Compound, Symmetry, Functional, B_0 [GPa], measured
tetragonal Sc2TeO6, P42/mnm, DFT (r2SCAN), 189, -
cubic AgLiGe2Cl6, Pa-3, DFT (r2SCAN), 14, -
monoclinic NbTiTe3, Cm, r2SCAN+rVV10, 42, -
tetragonal NaN3, I4/mcm, DFT (r2SCAN), 35, NaN3 (C2/m): bulk modulus 17.56 GPa (equation of state)
rhombohedral B9C7N8, R3m, DFT (r2SCAN), 130, -
half-Heusler SnPtMn, F-43m, DFT (r2SCAN), 115, -
rhombohedral In3SeS3, R3m, DFT-PBEsol, 32, -
MoIrGa, F-43m, r2SCAN+rVV10, 221, -
orthorhombic ordered Hg0.25Zn0.75Se, Pmn21, r2SCAN+rVV10, 64, -
tetragonal Gd2Ba6Te3O18, I4/mmm, DFT (r2SCAN), 109, -
In3SbTe2, Immm, r2SCAN+rVV10, 54, -
CaRh3CuZn, P-6m2, DFT (r2SCAN), 139, -